Calculated properties

r²SCAN predicts that Cs4SeS3 (Pmm2) has a heat of formation of -1.13 eV per atom.

GGA-PBE gives CeB2C2 (P4/mbm) a heat of formation of -0.43 eV per atom.

r2SCAN+U gives LaBi3Fe4O12 (R3) a heat of formation of -1.85 eV per atom.

HSEsol predicts that vacancy-ordered double perovskite Cs2PdBr6 has a volume of 33.3 Å3/atom.

r²SCAN predicts that TlMoF4 (Immm) has a net magnetization of 0.00 μ_B/atom.

r2SCAN+rVV10 gives UPSe (P4/nmm) a heat of formation of -1.29 eV per atom.

r²SCAN predicts that pyrochlore Cd2Ru2O7 has a ρ_calc of 6.88 g cm⁻³ and a cohesion energy of 4.35 eV per atom.

r²SCAN gives EuSiO3 (Cmc2_1) a ρ_calc of 5.24 g cm⁻³, a formation energy ΔEcp relative to the most competing phases of 62 meV atom⁻¹, a cohesion energy of 6.21 eV per atom and a density of states at the Fermi level of 0.11 per eV per atom.

r²SCAN gives ScRu2Al (Fm-3m) a shear modulus G of 74 GPa and an elastic modulus (E) of 196 GPa.

LAK predicts that KAlSi (Pnma) has a volume of 22.3 Å3/atom.

r2SCAN, harmonic gives BC2P (I-42d) a minimum optical phonon frequency at q = 0 (r2SCAN, imaginary given as negative) of 474 cm⁻¹, a highest Γ-point phonon frequency without LO-TO splitting (r2SCAN) of 996 cm⁻¹, a lowest r2SCAN vibrational frequency among modes that double the unit cell (negative for an imaginary mode) of 325 cm⁻¹, a frequency of the most unstable phonon mode from r2SCAN (negative, or 0 if all modes are stable) of 0 cm⁻¹, a highest phonon frequency calculated with r2SCAN of 1083 cm⁻¹ and a phonon DOS centroid (r2SCAN) of 715 cm⁻¹.

r²SCAN predicts that Ba3Ti4F18 (P-1) (remark: the magnetic order is undecided) has a net magnetization of 0.16 μ_B/atom.

a learned potential, on a structure that the potential relaxed and DFT didn't predicts that AlBr2O6F (C2/c) has a MLIP-relaxed volume (no DFT relaxation) of 14.10 Å3/atom, a MLIP formation energy (MLIP-relaxed structure, no DFT relaxation) of -0.904 eV per atom and a MLIP energy above competing phases (MLIP-relaxed structure, no DFT relaxation) of 231 meV atom⁻¹.

G0W0 with the Bethe-Salpeter equation (from r2SCAN) predicts that Li5AgS3 (Imm2) has a calculated optical bandgap at the G0W0/BSE level of 3.89 eV, a G0W0-BSE energy of the first direct exciton of 3.89 eV and a calculated binding energy of the exciton associated with the optical gap of 0.34 eV.

GGA-PBE gives YPtGa (Pnma) a heat of formation of -1.11 eV per atom.

r2SCAN+U gives KFe2SbO5 (P2/c) a heat of formation of -1.65 eV per atom.

r²SCAN predicts that CsKYTaO5 (P4/n) has a net magnetization of 0.00 μ_B/atom.

r²SCAN gives Cs2KTaS4 (P212121) a net magnetization of 0.00 μ_B/atom.

GGA-PBE predicts that NbBr4 (C2/m) has a heat of formation of -0.92 eV per atom.

r²SCAN predicts that KTlAl2O4 (R3) has a volume of 14.7 Å3/atom.

r²SCAN predicts that Ca4Ni2CuC5 (C2/m) has a volume of 15.8 Å3/atom.

a learned potential, in random cells that it relaxed and DFT didn't predicts that KLiCd3S4 (R3m) (pair: Cd Li) has a MLIP ordering energy of 39 meV atom⁻¹.

HSE predicts that gamma-Ag2WO4 has a volume of 15.0 Å3/atom.

r²SCAN gives GdLuPb (P6_3/mmc) a volume of 28.1 Å3/atom.

r²SCAN predicts that CsAuS2 (P2/c) has a heat of formation of -0.67 eV per atom.

r²SCAN predicts that YCo4P2 (P4_2/mnm) (remark: the magnetic order is undecided) has a net magnetization of 0.80 μ_B/atom.

r²SCAN predicts that Cs2RhAsH6 (P-3m1) has a Bader charge on H of -0.31 e.

r2SCAN+rVV10 gives MnO(OH)·H2O (P2_1) a ρ_calc of 3.36 g cm⁻³, a formation energy ΔEcp relative to the most competing phases of 29 meV atom⁻¹ and a cohesion energy of 4.15 eV per atom.

r2SCAN+U gives TiVF7 (Imma) a ρ_calc of 2.92 g cm⁻³.

r²SCAN predicts that Y2Cu3O6 (C2/m) has a net magnetization of 0.00 μ_B/atom.

LDA gives Ag3PO4 (Cmc2_1) a volume of 13.2 Å3/atom. Experiment gives Ag3PO4 (P-43n) a volume of 13.68 Å³/atom (diffraction).

r2SCAN+rVV10 gives Mg4HgS5 (C2/m) a ρ_calc of 4.03 g cm⁻³ and a cohesion energy of 3.71 eV per atom.